ScAlN2 in P-4m2, -2.4% biaxial strain in the (001) plane; PET-MAD-S 1.6+D3(BJ) (machine-learned potential) (remark: without LO-TO splitting); maximum zone-center phonon frequency (no LO-TO splitting): 722 cm^-1
HgBeS2 in R3m; LDA (remark: without LO-TO splitting); maximum zone-center phonon frequency (no LO-TO splitting): 602 cm^-1
KNa2CuO2 in I4mm, under 8 GPa pressure; HSE06; calculated E_g (direct): 3.902 eV
Pt5AlP in P4/mmm; PBEsol; volume per atom: 14.8 Å³ per atom
wurtzite CdS in P6_3mc; PBE+D3(BJ); shear modulus (VRH average): 15.58 GPa; isotropic Young's modulus in the Voigt–Reuss–Hill (VRH) scheme: 42.87 GPa; elastic constant C11: 79.06 GPa; elastic constant C12: 49.23 GPa; elastic constant C13: 42.99 GPa; vs measured: shear modulus 15 GPa, Young's modulus 42 GPa (hexagonal, polycrystal, 293 K), C11 86.5 GPa, C12 53.2 GPa (hexagonal, single crystal, constant electric field), C13 45.67 GPa (hexagonal, single crystal, 298 K)
rock salt PbTe; GW (G0W0@PBE); calculated E_g (direct): 1.059 eV; vs measured: smallest direct gap 0.32 eV (rocksalt, 300 K)
zinc blende GaP; PBEsol+D3(BJ); volume per atom: 20.0 Å³ per atom; vs measured: volume 20.24 Å³/atom (diffraction)
GeC in R-3m; GLLB-SC; calculated E_gap: 0.84 eV
wurtzite BN, +1.5% [11-20]/[0001] shear strain; SCAN; average electron effective mass: 0.41 m_e
Hf2TiC3 in P-3m1; PBEsol; resistivity–mean free path product in the basal plane: 26.51 10⁻¹⁶ Ω m²; bulk resistivity × MFP, c direction: 22.82 10⁻¹⁶ Ω m²; Poisson's ratio ν_H in the Hill approximation: 0.204; v_L (polycrystal): 6.840 km s⁻¹; transverse sound velocity v_t of the polycrystalline aggregate: 4.170 km s⁻¹; Debye temperature from elastic constants: 608.0 K
TiAlN2 in P4/nmm, in the ScAlN2 lattice; SCAN; electronic DOS in a window of about ±0.2 eV centered on the Fermi energy: 0.244 states/eV per atom
LaPd2As2 in I4/mmm; r2SCAN+SOC (remark: doubtful: it includes the strain energy of another functional's geometry); E_f: -1.00 eV per atom